Computed values

Calculations on O9 Ta2 Zn4 in No. 165 (-0.5% biaxial strain in the (0001) plane) with PET-MAD-S 1.6 (machine-learned potential) yield a volume of 10.8 Å³/atom. Calculations on Mo1 Se2 in No. 11 with DFT (LDA) yield a volume of 20.0 Å³/atom. Calculations on Ba2 La1 O6 P1 in No. 225 with WC yield a volume of 13.8 Å³/atom. Calculations on Hg2 Mg1 O3 in No. 36 with MACE-MPA-0 (machine-learned potential) yield a volume of 16.1 Å³/atom. Calculations on NaZnSb in P4/nmm with DFT-PBEsol yield a volume of 23.8 Å³/atom. When NaZnSb (P4/nmm) is measured, the volume is 24.61 Å³/atom (diffraction). With LAK, we obtain for N1 Tc1 in No. 221 (at 3 GPa) a volume of 11.1 Å³/atom. With DFT-PBEsol, we obtain for Ge5 Si1 in No. 44 (-0.75% biaxial strain in the (001) plane) a volume of 22.1 Å³/atom. Calculations on SrBaZr2O6 in Amm2 with vdW-DF-cx (remark: doubtful) yield a volume of 14.5 Å³/atom.